When ZnGa$_2$GeN$_4$ in I$\bar{4}$2m is calculated with DD-r²SCANH+SOC, the calculated smallest direct gap is 3.433 eV. As measured, ZnGa2GeN4 (alloy, P63mc) has a band gap of 3.02 eV. We ran HISS on CsRbPtH$_2$ in R3m and found that its calculated smallest direct gap is 3.505 eV.